crystal, symmetry, method, cell volume per atom [A^3/atom], measured
CrSb2, Pnn2, DFT (PBEsol), 22, CrSb2 (Pnnm): volume = 22.59 Å³/atom (diffraction)